DFT results

Calculations on monoclinic Li2ZrO3 (space group C2/c) (+1.5% biaxial strain in the (001) plane) with rigid-ion Morse (force field) yield a volume of 10.3 Å3/atom.

When unstrained InAs (F-43m) is measured, the volume is 27.79 Å³/atom (diffraction). Calculations on wurtzite InAs (space group P63mc) (-2.4% biaxial strain in the (11-20) plane) with SevenNet-l3i5 (machine-learned potential) yield a volume of 28.8 Å3/atom.

Measurements on unstrained ZnIr2B2 (I4/mmm) find a volume of 11.08 Å³/atom (diffraction). Calculations on tetragonal ZnIr2B2 (space group I4/mmm) (-3.6% biaxial strain in the (001) plane) with WC yield a volume of 10.8 Å3/atom.

Calculations on hexagonal Nb2MoCN2 (space group P-6m2) with DFT (LDA) yield a volume of 10.5 Å3/atom.

As measured, GaN (P63mc) has a volume of 11.52 Å³/atom (diffraction). With DFT-PBEsol, we obtain for cubic gallium(III) nitride a volume of 11.5 Å3/atom.

With DFT-r2SCAN, we obtain for orthorhombic AlB2N3 (space group Cmc2_1) (at 16 GPa) a volume of 6.9 Å3/atom.

With RPBE, we obtain for cubic NbTl3Se4 (space group I-43m) a volume of 35.4 Å3/atom.

With PET-OMAD-S (machine-learned potential), we obtain for TaVWN3 (space group Amm2) (at 1.5 GPa) a volume of 9.7 Å3/atom.

Calculations on orthorhombic ZnHg2CdS4 (space group Amm2) (+3% biaxial strain in the (100) plane) with Stillinger-Weber (force field) yield a volume of 24.5 Å3/atom.

Calculations on monoclinic WNbAs2P2 (space group Cm) (-1.5% uniaxial strain along [001]) with PET-OMat-S (machine-learned potential) yield a volume of 16.7 Å3/atom.

Calculations on orthorhombic Al2InN3 (space group Immm) with DFT-PBEsol yield a volume of 9.8 Å3/atom.

With DFT-PBE, we obtain for monoclinic W3Ge2Si4 (space group Cm) (at 8 GPa) a volume of 13.7 Å3/atom.